## MgCdTe₂(110) surface (I-42d), 11.4 Å slab
PBE0@PBE results
calculated min. direct gap: 3.328 eV

## wurtzite AlN (P63mc), (10-10) surface, 10.8 Å film
HSE06@PBE results
calculated min. direct gap: 3.997 eV
observed: bulk AlN (wurtzite, P63mc): band gap 5.9 eV (300 K)

## coccinite (HgI₂), ultrathin sheet, layer number N = 1
DFT-LDA results
calculated min. direct gap: 1.917 eV
observed: bulk HgI2 (tetragonal, P42/nmc): band gap 2.13 eV (300 K, direct)

## CsKTe3 (Cmc21)
HSE06@PBE results
calculated min. direct gap: 0.911 eV

## Ga₂AlPAs₂(11-20) surface (P3m1), 4.0 Å slab
PBE0@PBE results
calculated min. direct gap: 3.288 eV

## BeCl₂ (P-3m1), ultrathin sheet, 2L
HSE06 hybrid DFT results
calculated min. direct gap: 7.746 eV

## β-Ga₂O₃(100) surface (C2/m), 12.1 Å slab
GGA-PBE results
calculated min. direct gap: 2.031 eV
observed: bulk Ga2O3 (β, monoclinic, C2/m): smallest direct gap 4.76 eV

## tetragonal AgGaS₂(110) surface, 10.0 Å slab
PBE0@PBE results
calculated min. direct gap: 3.592 eV
observed: bulk AgGaS2 (I-42d): band gap 2.75 eV (298 K)

## orthorhombic BaCl₂(001) surface (Pnma), 14.0 Å slab
PBEsol+D3 results
calculated min. direct gap: 5.198 eV

## CdSiN₂(11-20) surface (R3m), 9.5 Å slab
SCAN results
calculated min. direct gap: 0.517 eV

## In₂Al₃As₅ (Imm2)
PBE0@PBE results
calculated min. direct gap: 2.249 eV

## TiSnO₄(100) surface (Cmmm), 10.0 Å slab
GGA-PBE results
calculated min. direct gap: 1.042 eV

## rutile TiO2 (P42/mnm)
HSE06 hybrid DFT results
calculated min. direct gap: 3.385 eV
observed: smallest direct gap 3.2 eV (rutile)

## CdCl₂ (R-3m)
r2SCAN+D3(BJ) results
calculated min. direct gap: 4.258 eV
observed: band gap 6.4 eV (single crystal, near-normal-incidence reflectance)

## CuAlTe2 (I-42d), (110) surface, 8.5 Å film
HSE06 hybrid DFT results
calculated min. direct gap: 2.000 eV
observed: bulk CuAlTe2 (I-42d): band gap 2.18 eV (single crystal, 80 K, absorption edge from transmission and reflection)

## wurtzite AlP (P63mc), (10-10) surface, 13.4 Å film
HSE06@PBE results
calculated min. direct gap: 2.699 eV
observed: bulk AlP (zincblende, F-43m): smallest direct gap 3.58 eV (300 K)

## In₂GaAs₂Sb(11-20) surface (P3m1), 6.5 Å slab
GGA-PBEsol results
calculated min. direct gap: 0.519 eV

## CdHg4Se5 (I-4m2), (100) surface, 8.9 Å film
GGA-PBE results
calculated min. direct gap: 0.633 eV

## GeSi₂N₄(010) surface (P2₁/m), 4.4 Å slab
HSE06@PBE results
calculated min. direct gap: 2.023 eV

## CsCNS, slab cut parallel to the (100) plane, approximately 8 Å thick, with Te on the outermost S sites
GGA-PBE results
calculated min. direct gap: 3.535 eV

## Sb4SeTe5 (Cm)
PBE0@PBE results
remark: doubtful: the step to a band edge, which was taken from another method's bands, may not hold here
calculated min. direct gap: 0.332 eV

## SnGeSe₄ (C2/m), ultrathin sheet, layer number N = 1
PBEsol+D3(BJ) results
calculated min. direct gap: 0.323 eV

## GaB2As3 (Imm2), (100) surface, 3.6 Å film
PBE0@PBE results
calculated min. direct gap: 3.102 eV

## SrCaPCl(110) surface (P4/mmm), 6.1 Å slab
HSE06 hybrid DFT results
calculated min. direct gap: 2.024 eV

## PbMgO₂(100) surface (P4/nmm), 9.6 Å slab
PBE+D3 results
calculated min. direct gap: 1.369 eV

## GaAl₂P₃(010) surface (Imm2), 11.6 Å slab
PBE+D3(BJ) results
calculated min. direct gap: 1.799 eV

## Ge3Si2C (P3m1), (11-20) surface, 3.7 Å film
GGA-PBEsol results
calculated min. direct gap: 0.709 eV

## orpiment (As₂S₃), ultrathin sheet, 2L
rev-vdW-DF2 results
calculated min. direct gap: 1.926 eV
observed: bulk As2S3 (phase not stated): smallest direct gap 2.8 eV (single crystal, absorption)

## 4H-SnS2 (P63mc), sheet, 2 layers
HSE06@PBE results
calculated min. direct gap: 2.470 eV
observed: bulk SnS2 (CdI2 type, P-3m1): smallest direct gap 2.88 eV (single crystal, forbidden direct transitions, optical absorption)

## ZnSiO₃(001) surface (C2/m), 16.6 Å slab
GGA-PBEsol results
calculated min. direct gap: 2.780 eV

## Ga2Al3P2As3 (Imm2), (100) surface, 6.0 Å film
HSE06@PBE results
calculated min. direct gap: 1.259 eV

## HgZn₃S₄(010) surface (Cm), 7.9 Å slab
HSE06@PBE results
calculated min. direct gap: 2.925 eV